We ran LDA on VF2Cl2 [P2/c] (at 4.5 GPa) and found that its mean density of states in a window of roughly ±0.2 eV centred on E_F is 0.680 states/eV per atom, its spin polarization ratio near the Fermi energy is 100 % and its maximum atom-resolved spin moment is 1.127 μB.
We ran HSE06 on Zn4SSe2Te [R3m] and found that its computed minimum direct band gap is 1.306 eV and its hole conductivity effective mass (directional harmonic mean) is 0.314 m₀.
When Al₂NP [Pmn2₁] is calculated with PBEsol+D3, the V/N is 14.6 Å³ per atom.
When W₂GaC [R3m] (under biaxial strain of +2.4% in the (0001) plane) is calculated with PET-OMAD-S (machine-learned potential), the minimum optical phonon frequency ω_min at the Γ point (imaginary modes negative) is 114.2 1/cm.
When Cs₄KCuO₂Te [P4/mmm] is calculated with GGA-PBEsol, the V/N is 34.7 Å³ per atom.
We ran rVV10 on rhombohedral Bi₂Te₃ [R-3m] (under 4.5 GPa) (remark: without LO-TO splitting) and found that its highest-frequency Γ mode without LO–TO splitting is 145 1/cm. In experiments on Bi2Te3 (rhombohedral tetradymite-type, R-3m) at ambient pressure, the highest zone-centre phonon is 138.7 cm⁻¹ (single crystal, 15 K, polarized Raman).
When BAl2N3 [Cc] is calculated with r²SCAN (remark: without LO-TO splitting), the highest-frequency Γ mode without LO–TO splitting is 864 1/cm.
We ran r²SCAN on MgAl₂Se₄ [I-42m] (+3% biaxial strain parallel to (001), zero out-of-plane strain) and found that its E_strain is 14.45 meV atom⁻¹ and its average of the two in-plane principal stresses (tension taken as positive) is 2.852 GPa.